Simulation summary

In3AlP3Sb (Amm2) by PET-OMat-S (machine-learned potential) => formation energy per atom -0.01 eV atom⁻¹
Ge₂V₂Te₅ (P3̄m1, trigonal), in the Ge₂Sb₂Te₅ lattice by rev-vdW-DF2 => net magnetic moment μ 0.45 μ_B/atom
mercury manganese selenide HgMnSe₂ (R3m, rhombohedral) by GGA-PBE => mass density 6.114 g/cc, mean nearest-neighbour (NN) spacing 2.584 angstrom, lattice constant a 4.317 angstrom, average Hg-site bond length (4 nearest neighbors) 2.698 angstrom
indium lead phosphide In₂PbP₂ (Cmcm, orthorhombic), in the Au₂PbP₂ lattice by GGA-PBEsol (remark: doubtful) => N(E) within ~0.2 eV of EF 0.367 states/eV per atom
intermetallic PtTl₄ (Im3̄m, cubic), P = 2 GPa by MACE-MPA-0 (machine-learned potential) => K0 44 GPa
Fe5Co2Pd2Pt (Amm2) by SCAN => N(E) within ~0.2 eV of EF 0.665 states/eV per atom, spin polarisation near the Fermi level -62.46 %, maximum local spin moment 3.187 μ_B
strontium titanium cobalt oxide Sr₂TiCoO₆ (P4/mmm, tetragonal) by CHGNet 0.3.0 (machine-learned potential) => elastic modulus C11 166.6 GPa, elastic modulus C12 27.99 GPa, elastic modulus C13 75.37 GPa, elastic modulus C33 159.1 GPa, elastic modulus C44 62.80 GPa
TiTaSi4 (F222), -4.5% biaxial strain in the (001) plane by vdW-DF-C09 => N(E) within ~0.2 eV of EF 0.309 states/eV per atom
B₃NP₂ (P3m1, trigonal) by GGA-PBEsol (remark: doubtful) => static dielectric constant 10.3
ordered Hf₁.₅Zr₁.₅N₂ (Cm, monoclinic) by PET-OMat-S (machine-learned potential) => G_Hill 102.2 GPa, Young's modulus E in the Hill approximation 259.0 GPa, Poisson's ratio (Hill) 0.268, longitudinal sound speed in the polycrystalline material 5.657 km s⁻¹, polycrystalline shear wave velocity 3.186 km s⁻¹, θD from elastic constants 435.1 K
SrPbZr2O6 (Pmm2), -1.2% uniaxial strain along [010] by GGA-PBEsol => calculated Eg^dir 3.317 eV
ordered Ta₀.₅Nb₀.₅C (P6̄m2, hexagonal) by GGA-PBEsol => mass density 9.585 g/cc, mean nearest-neighbour (NN) spacing 2.126 angstrom, lattice constant a 3.682 angstrom, unit-cell parameter c 4.396 angstrom, average C-site bond length (4 nearest neighbors) 2.144 angstrom
HfRh3 (Pm-3m) by GGA-PBEsol => N(E) within ~0.2 eV of EF 0.856 states/eV per atom, avg. Fermi velocity vF 4.394 10⁵ m/s, melting temperature 2304 K; vs observed: melting point = 2278 K (quoted from Okamoto's review of the experimental Hf-Rh phase diagram)
K₂LiSbI₆ (Fm3̄m, cubic) by PET-OMat-S (machine-learned potential) => cell volume per atom 42.9 A^3/atom
NiAs-type CoAs by r²SCAN => N(E) within ~0.2 eV of EF 0.594 states/eV per atom, avg. Fermi velocity vF 5.081 10⁵ m/s
HfTiGeSi3 (C2), +1% uniaxial strain along [100], other dimensions held by GGA-PBEsol => calculated bandgap 0.00 eV